Calculated properties

At the DFT-r2SCAN level, TaPt (P4/nmm, tetragonal) shows an incompressibility of 249 GPa.
According to DFT-r2SCAN, anduoite (RuAs2) has a formation enthalpy of -0.45 eV per atom.
According to DFT-r2SCAN, TiMnSb (P4/nmm) has a largest atomic magnetic moment of 4.10 μ_B, a magnetization of 0.00 T, a magnitude of the spin polarization at the Fermi level of 0.00 % and an energy of the lowest non-ferromagnetic order relative to the ferromagnetic state of -61 meV per magnetic atom.
According to r2SCAN+U+rVV10, CaTi4O8 (P-1, triclinic) has a formation enthalpy of -3.23 eV per atom.
According to DFT-r2SCAN, a (010)-oriented surface of Co18Ge17B (Cm, monoclinic) (slab: large) has a ΔE_Cl* (r2SCAN) of -1.57 eV, an OH adsorption energy using the regularized-restored SCAN (r²SCAN) functional of -1.73 eV and a r²SCAN adsorption energy difference ΔE_Cl − ΔE_OH of 0.16 eV.
At the DFT-r2SCAN level, Cs2Li2HfS4 (P4_2/mcm, tetragonal) shows a formation enthalpy of -1.65 eV per atom.
According to HSEsol, ordered Ge0.5Si0.5O2 (C2/c, monoclinic) has a calculated band gap Eg of 6.27 eV.
According to DFT-r2SCAN, AlSi3N (Cc, monoclinic) has an incompressibility of 115 GPa.
At the r2SCAN+rVV10 level, As2Te3 (P-31c, trigonal) shows a sliding energy barrier of 0.67 meV/Å².
At the DFT-r2SCAN level, Sc6Ti3C8 (P-31m) shows an incompressibility of 162 GPa.
At the r2SCAN+U level, CuMnO2 (Cmcm, orthorhombic) shows a volume of 11.6 Å^3/atom. Experiment gives CuMnO2 (C2/m) a volume of 11.38 Å³/atom (diffraction).
According to DFT-r2SCAN, a (110)-oriented surface of HfNi12Zn3 (Im-3m, cubic) has a surface energy of 2.29 J/m^2.
According to DFT-r2SCAN, CaYAlGeO6 (Pc) has a volumetric mass density of 5.25 g/cc and a cohesive energy of the solid of 6.13 eV per atom.
According to DFT-r2SCAN, CsTa28Nb16Bi8 (Cmmm) has a volume of 21.1 Å^3/atom.
According to r2SCAN+rVV10, InPa2O6 (P2_1/m, monoclinic) (spin polarization neglected) has a volume of 14.1 Å^3/atom.
According to DFT-r2SCAN, a (170)-oriented surface of TiMoB3 (Cmcm, orthorhombic) has a workfunction of 4.60 eV.
According to DFT-PBEsol, PdGaSn (F-43m, cubic) has a formation enthalpy of -0.43 eV per atom.
According to r2SCAN+rVV10, a (101)-oriented surface of ordered AgInSe0.5S1.5 (C2, monoclinic) has a surface energy of 0.57 J/m^2.
According to DFT-r2SCAN, Ba2V2O5 (P4/mmm) has a volume of 13.9 Å^3/atom.
At the r2SCAN+rVV10 level, Sc5N7 (P4/mmm, tetragonal) shows a modulus of rigidity of 55 GPa and an elastic modulus (E) of 145 GPa.
According to DFT-r2SCAN, LiAl3SiB2O10 (P21) has a volumetric mass density of 3.69 g/cc, an energy above the convex hull of competing phases of 26 meV per atom and a cohesive energy of the solid of 6.37 eV per atom.
At the DFT-r2SCAN level, Y4Sc3S8 (R-3m) shows a total magnetic moment per atom of 0.00 μ_B/atom.
According to DFT-r2SCAN, Ta36TlSi17C18 (P-6m2, hexagonal) has a volume of 13.8 Å^3/atom.
According to DFT-r2SCAN, the (01-13) surface of Pt3Ga2Si4 (P-3m1) has a surface energy of 1.19 J/m^2.